CoIrLu2 (P4/mmm); BLYP (remark: doubtful: it includes the strain energy of another functional's geometry); enthalpy of formation: -0.66 eV per atom
AgPtAu6 (I4/mmm), +0.75% biaxial strain in the (110) plane; PBEsol; half-trace of the in-plane stress tensor (compression negative): 0.940 GPa
ordered Hf0.5Zr0.5Si (P4/mmm), under uniaxial strain of +1% in the [100] direction; SevenNet-l3i5 (machine-learned potential); strain energy: 0.295 meV atom⁻¹; axial stress under uniaxial loading (tensile positive): 0.488 GPa
CoGePtSi (P4mm); MACE-MPA-0 (machine-learned potential); lowest zone-center optical phonon frequency (negative if imaginary): 117.6 cm-1
Ag5CuNi4 (P4/mmm); PBEsol; lowest zone-center optical phonon frequency (negative if imaginary): 49.63 cm-1
AgBaLuS3 (Cmcm), -0.5% (001) biaxial strain; r2SCAN; conduction-band effective mass: 0.63 m_e
ordered MoS1.5Te0.5, 2D sheet; r2SCAN (remark: doubtful); IP: 6.14 eV
Li3BiO4 (I4/mmm); TM; hole effective mass (harmonic mean over directions): 1.363 m_e
Al2InN7Sc4 (R-3m); r2SCAN; unit-cell parameter a: 3.124 Å; lattice parameter c: 53.34 Å; volumetric mass density: 4.936 g/cm^3; nearest-neighbor distance averaged over all atoms: 2.191 Å; smallest first-neighbour distance of aluminum: 2.121 Å; maximum first-shell bond length around aluminum: 2.141 Å
ClScSe (Pmmn); r²SCAN+D3(BJ); enthalpy of formation: -2.20 eV per atom
stannous sulfide, 2D sheet, same cell size and shape as SnSe; LDA (remark: doubtful); hole effective mass (harmonic mean over directions): 0.264 m_e
4H hexagonal metallic silver, -3% [0001] uniaxial strain, lateral dimensions fixed; LDA; density of states N(E) averaged over approximately EF ± 0.2 eV: 0.275 states/eV per atom; average vF: 13.51 10⁵ m/s
Cd2OSe (I-42d), 2 GPa; revM06; calculated min. direct gap: 2.329 eV
MoNb3W4 (P4/mmm); SCAN+rVV10; density of states N(E) averaged over approximately EF ± 0.2 eV: 0.460 states/eV per atom
ordered Ta2V3Sn0.5Si0.5 (P-3m1); r2SCAN; enthalpy of formation: -0.22 eV per atom
C6Cl2N2S4 (P21/c), +1.2% (001) biaxial strain; r²SCAN+D3(BJ) (remark: doubtful); hole effective mass (harmonic mean over directions): 3.418 m_e
CH6F6N3As (R-3m); r²SCAN+D3(BJ); enthalpy of formation: -1.29 eV per atom
Mn2NiS4 (C2/m); WC (remark: not the ground state); density of states N(E) averaged over approximately EF ± 0.2 eV: 0.715 states/eV per atom; spin polarization near EF: 9.53 %; largest local magnetic moment (spin contribution): 1.169 μ_B
rhombohedral elemental bismuth, under uniaxial strain of -1.5% in the [11-20] direction; r2SCAN; volume per atom: 36.6 Å^3/atom; vs expt.: unstrained Bi (R-3m): volume = 35.38 Å³/atom (diffraction)
C4NbScZr2 (Imma); r2SCAN; volume per atom: 12.4 Å^3/atom
Mn3Se6V (R-3), -0.8% (0001) biaxial strain; PBEsol; magnetization M: 0.89 μB per atom
ClNaO2 (Cmcm); PBEsol; lowest zone-center optical phonon frequency (negative if imaginary): -78.24 cm-1; average high-frequency dielectric constant: 2.775; directionally averaged long-wavelength refractive index: 1.666
BeSe3SnZn (P3m1); WC; calculated electronic band gap: 0.57 eV
Ag2AlBa4Zn (Pmm2), Pmm2 configuration, 0% heteroatomic pairs; PBEsol; volume per atom: 34.4 Å^3/atom